{"compound": "trilithium tantalate (Li3TaO4)", "space_group": "I-43m, cubic", "system": "Zn_Li center, site fraction 1/12", "method": "GW (G0W0@r2SCAN)", "calculated largest gap near EF [eV]": 3.755, "calculated HOMO-LUMO energy gap ΔEHL [eV]": 1.727, "experiment": "undoped Li3TaO4 (alloy, Fm-3m): band gap = 4.65 eV"}
{"compound": "potassium sodium scandium iodide KNa2ScI6", "space_group": "R3, rhombohedral", "system": "V_I (q = 0) center (site 2 of 2), 30 atoms per supercell", "method": "HISS", "calculated largest gap near EF [eV]": 2.600, "calculated HOMO-LUMO energy gap ΔEHL [eV]": 0.947, "net spin magnetisation per cell [Bohr magnetons]": 1, "maximum local spin moment [Bohr magnetons]": 0.822}
{"compound": "indium gallium aluminum phosphide InGa2Al3P6", "space_group": "P-4m2, tetragonal", "system": "Ge_Ga center, site fraction 1/4", "method": "r2SCAN", "calculated largest gap near EF [eV]": 1.281, "calculated HOMO-LUMO energy gap ΔEHL [eV]": 0.000}
{"compound": "Cd4AsSe2I", "space_group": "I-42m", "method": "HSE06", "calculated largest gap near EF [eV]": 1.245, "calculated HOMO-LUMO energy gap ΔEHL [eV]": 1.245}